r²SCAN run on Y3Cu4P4O2 (I4/mmm) finished: formation energy from the elements = -1.53 eV per atom
r²SCAN run on Ca3GaN3 (Cmcm) finished: formation energy from the elements = -0.92 eV per atom
r²SCAN run on Rh17S15 (Pm-3m) finished: formation energy from the elements = -0.55 eV per atom
r2SCAN+U run on NaSrCeF6 (P3) finished: formation energy from the elements = -4.09 eV per atom
r2SCAN+rVV10 run on C13H13AgN6O4 (P-1) finished: formation energy from the elements = -0.08 eV per atom
r2SCAN+rVV10 run on Ba2AgHfS5 (Cmc21) finished: formation energy from the elements = -1.69 eV per atom
r2SCAN+U+rVV10 run on Fr2FeCl6 (Fm-3m) finished: formation energy from the elements = -1.49 eV per atom
r²SCAN run on MgNiRh2C (P4/mmm) finished: formation energy from the elements = -0.26 eV per atom
r²SCAN run on Ca3Ni6IrB2 (R-3m) finished: formation energy from the elements = -0.38 eV per atom
r2SCAN+rVV10 run on C6H18F4GeP2 (P21/c) finished: formation energy from the elements = -0.63 eV per atom
r²SCAN run on BaSr5Ga4 (C2/m) finished: formation energy from the elements = -0.30 eV per atom
r²SCAN run on LiCaPO4 (P31c) finished: formation energy from the elements = -2.92 eV per atom
r²SCAN run on Ba2RhZn3Sn4 (P-4m2) finished: formation energy from the elements = -0.46 eV per atom
r²SCAN run on Hf10VSb5 (I422) finished: formation energy from the elements = -0.50 eV per atom
r2SCAN+U run on CsLiNpCl6 (P-31c) finished: formation energy from the elements = -2.17 eV per atom
r2SCAN+rVV10 run on SrErCuTe3 (Cmcm) finished: formation energy from the elements = -1.40 eV per atom
r²SCAN run on Y6Ga2Al (Immm) finished: formation energy from the elements = -0.48 eV per atom
r²SCAN run on Ba6PtAu2Zn (R3) finished: formation energy from the elements = -0.54 eV per atom
r²SCAN run on La4MgGa (Pm) finished: formation energy from the elements = -0.21 eV per atom
r²SCAN run on Zr5PtSb3 (P63/mcm) finished: formation energy from the elements = -0.92 eV per atom
r²SCAN run on Ba2Mg2GeSi (P-6m2) finished: formation energy from the elements = -0.47 eV per atom
r²SCAN run on Ti2NiPd (Pmm2) finished: formation energy from the elements = -0.41 eV per atom
r²SCAN run on TaPt12Al3 (P4/mmm) finished: formation energy from the elements = -0.75 eV per atom
r²SCAN run on Cr3Ga (Pm-3n) finished: formation energy from the elements = -0.01 eV per atom; vs measured: formation enthalpy -47.2 kJ/mol (powder, 298 K, direct synthesis calorimetry)